Calculated properties

Within LDA, Sc2NiAs [Amm2] (-3% biaxial strain in the (001) plane) is found to have a volume per atom of 16.0 Å^3/atom.
Lu5Co4Cu [P4/mmm] was studied in r2SCAN, where its net magnetization equals 0.22 Bohr magnetons per atom.
In4Te2SeS [R3m] was studied in r2SCAN+rVV10, where its volume per atom equals 31.6 Å^3/atom.
Within optB88-vdW, ordered Ga0.8Al0.2As [R3m] is found to have a CBM effective mass of 0.03 m0.
Within r2SCAN+SOC, Au3Li [P4/mmm] (on the lattice of Au3Zn) (remark: doubtful) is found to have a mean carrier speed at the Fermi energy of 9.024 10⁵ m/s.
Within r2SCAN+SOC, Cs2YbCl4 [I4/mmm] is found to have a theoretical smallest direct gap of 0.237 eV.
Within HSE06@PBE, RbYS2 [R-3m] (at 0.5 GPa) is found to have a theoretical E_g of 3.29 eV. As measured, RbYS2 (R-3m) has a band gap of 4.04 eV (doped, band edge in photoluminescence excitation).
Cd5SeTe4 [I-4m2] was studied in Stillinger-Weber (force field), where its B_0 equals 45 GPa.